Simulation summary

NaLiNb2Se4 in P-3m1 by hybrid DFT (HSE06) → calculated smallest direct gap 1.599 eV
wolframite-type MoNiO$_{4}$, N replacing O (next to 1 Mo and 2 Ni), 1 of 16 replaced by DFT (r2SCAN) (remark: not the ground state) → cell length a 4.544 Å, unit-cell edge length b 5.639 Å, c lattice constant 4.882 Å, average distance from the impurity site to the 3 nearest atoms 1.890 Å, ΔV/V (per-atom volumes) -0.666 %
VCsSSe$_{2}$(100) slab in P$\bar{1}$, no. 2, 10.9 Å thick film by r2SCAN+rVV10 (remark: doubtful: the gap is so narrow that the bands may be crossed or inverted) → calculated bandgap energy 0.05 eV
Ti$_{5}$ZrHf$_{2}$N$_{8}$ in R3m, no. 160 by vdW-DF2 (remark: doubtful: it includes the strain energy of another functional's geometry) → formation enthalpy -1.85 eV per atom
CuLuO$_{2}$(11$\bar{2}$0) slab in R$\bar{3}$m, no. 166, 6.8 Å thick film by r2SCAN+rVV10 → calculated bandgap energy 2.19 eV
GaRh$_{5}$S$_{8}$ in F222, no. 22 by rMS-RPBEl → density of electronic states g(E) within roughly 0.4 eV on either side of the Fermi level 0.331 states/eV per atom
Al$_{9}$Ir$_{2}$Ca in P6/mmm, no. 191 by DFT-PBEsol → formation enthalpy -0.49 eV per atom
CdMgRb$_{2}$F$_{6}$ in P4/mmm, no. 123 by B3LYP → calculated largest energy gap near the Fermi level 6.899 eV, calculated energy of the lowest unoccupied state relative to the highest occupied state 6.899 eV
Cu$_{5}$Co$_{2}$(101) slab in I4/mmm, no. 139, 10.0 Å thick film by MEAM (force field) → E$_{surf}$ 1.59 J/m^2
Ga$_{2}$MnMo$_{3}$C$_{2}$ in P3m1, no. 156, neutral N interstitial defect, supercell size: 32 atoms, reference: pure elements by DFT-PBEsol → energy of formation 0.65 eV
Pd2Te in I4/mmm, (001) surface, 4.1 Å film by rev-vdW-DF2 (remark: doubtful: it includes the strain energy of another functional's geometry) → E$_{surf}$ 1.45 J/m^2
InS in Pnnm, no. 58 by revM06 → calculated largest energy gap near the Fermi level 3.927 eV, calculated energy of the lowest unoccupied state relative to the highest occupied state 3.927 eV; vs experimental value: band gap 1.9 eV (single crystal, 300 K, optical measurements)
Pt$_{8}$Ta in I4/mmm, no. 139 by TM → density of electronic states g(E) within roughly 0.4 eV on either side of the Fermi level 0.785 states/eV per atom
D019 InNi$_{3}$, Ta replacing In, 1 of 6 replaced by HSE12 (remark: doubtful) → net spin magnetisation per cell 10.73 Bohr magnetons
Sc2Ir2O7 in Fd-3m, neutral O vacancy (next to 4 Sc), 44-atom cell, from the pure elements by r2SCAN+D3(BJ)-ATM → energy of formation 4.64 eV
Ga$_{2}$RuCa in Pnma, no. 62 by DFT-PBEsol → formation enthalpy -0.44 eV per atom
ZnRbI$_{3}$(001) slab in C2/m, no. 12, 11.7 Å thick film by DFT (LDA) → calculated smallest direct gap 3.433 eV
LiAs(100) slab in P2$_{1}$/c, no. 14, 10.2 Å thick film by WC → calculated bandgap energy 0.66 eV
ZnPt$_{2}$Ti$_{3}$ in Pmma, no. 51, Mn replacing Ti (next to 6 Pt, 4 Ti and 2 Zn), 1 of 12 replaced by DFT (r2SCAN) (remark: doubtful) → cell length a 13.62 Å, unit-cell edge length b 2.818 Å, c lattice constant 4.780 Å, average distance from the impurity site to the 12 nearest atoms 2.791 Å, ΔV/V (per-atom volumes) -0.424 %
Sn$_{2}$Si$_{5}$ in C2/m, no. 12, P replacing Si (site 2 of 5), 1 of 30 replaced by r2SCAN+rVV10 (remark: doubtful) → net spin magnetisation per cell 0.250 Bohr magnetons, maximum site-projected spin moment 0.025 Bohr magnetons
orthorhombic SnPd(110) slab, 6.6 Å thick film by DFT-PBEsol → E$_{surf}$ 1.28 J/m^2
ScLuS$_{2}$Br$_{2}$ in Pmm2, no. 25, ultrathin sheet, 2 monolayers by DFT (r2SCAN) (remark: doubtful) → E$_{vac}$ − E$_{VBM}$ 7.06 eV
Mg$_{2}$SiO$_{4}$ in P$\bar{3}$m1, no. 164, Nb replacing Si, 1 of 6 replaced by PET-OMat-S (machine-learned potential) → substitution energy E$_{sub}$ 2.77 eV
Ga3Al4P4As3 in R3m, neutral Ga vacancy (site 3 of 3), 42-atom cell, from the pure elements by r2SCAN+D3(BJ)-ATM (remark: doubtful) → energy of formation 4.05 eV